When cubic CePt2 (Fd-3m) is calculated with DFT (LDA), the ΔHf is -0.96 eV/atom.
We ran DFT-PBEsol on corundum (aluminium oxide) and found that its high-frequency relative permittivity is 3.28. Measurements on it find an electronic permittivity of 3.1 (single crystal, 300 K).
When cubic MnGa4 (Im-3m) is calculated with vdW-DF2, the ΔHf is -0.10 eV/atom.
We ran G₀W₀@r²SCAN on monoclinic Tl2BiP2S7 (C2/c) (on the r2SCAN+rVV10 structure) and found that its theoretical energy band gap is 3.15 eV.
When A15 Zr3Au is calculated with SCAN, the V/N is 20.6 A^3/atom. Measurements on it find a volume of 20.64 Å³/atom (diffraction).
When hexagonal P4O10 (R3c) is calculated with PBE0, the V/N is 18.3 A^3/atom. Experimentally, P4O10 (R3c) has a volume of 14.48 Å³/atom (diffraction).
When hcp cadmium metal is calculated with OFR2, the shear modulus of a randomly oriented polycrystal is 24.1 GPa, the orientation-averaged Young's modulus is 62.8 GPa, the isotropic Poisson's ratio is 0.303, the second-order elastic constant C11 is 133 GPa, the second-order elastic constant C12 is 53.6 GPa and the second-order elastic constant C13 is 36.0 GPa. In experiments on it, the shear modulus is 23 GPa, the Young's modulus is 49.9 GPa (A3), the Poisson's ratio is 0.3 (polycrystal, 295 K), the C11 is 121 GPa (hexagonal, single crystal, 293 K, isothermal), the C12 is 40.4 GPa and the C13 is 39.9 GPa (hcp, single crystal, 300 K, adiabatic).
When orthorhombic Nb2C (niobium subcarbide) (Pnma) is calculated with LAK, the V/N is 14.4 A^3/atom.
We ran DFT-r2SCAN on tetragonal LiGdF4 (gadolinium lithium fluoride) (I4_1/a) and found that its theoretical energy band gap is 6.48 eV.
When tetragonal Sc2Co (I4/mcm) is calculated with r²SCAN0, the ΔHf is -0.12 eV/atom. Measurements on it find a formation enthalpy of -80.09 kJ/mol (powder, direct synthesis calorimetry).
When A15 V3Ir (Pm-3n) is calculated with RPBE, the longitudinal sound speed cl is 6.13 km s⁻¹, the S-wave velocity VS is 3.42 km s⁻¹ and the ΘD is 469 K. Measurements on V3Ir (Pm-3n) find a Debye temperature of 460 K (calorimetric, specific heat).
We ran revPBE on rock-salt CoO (Fm-3m) and found that its ΔHf is -0.50 eV/atom. In the lab, CoO (Fm-3m) shows a formation enthalpy of -237.9 kJ/mol.
When monoclinic KBaB5O9 (P2_1/c) is calculated with revTPSS, the ΔHf is -2.55 eV/atom.
When tetragonal barium acetylide is calculated with DFT-HSE06, the ΔHf is 0.03 eV/atom. In experiments on it, the formation enthalpy is -18 kcal/mol (298 K).
We ran DFT-r2SCAN on orthorhombic CeSi (cerium monosilicide) (Pnma) and found that its E_coh is 5.06 eV/atom.
When triclinic Hg7InS6Cl5 (P-1) is calculated with BLYP (remark: it relaxed far from the starting structure), the V/N is 31.8 A^3/atom. Measurements on it find a volume of 25.02 Å³/atom (293 K, diffraction).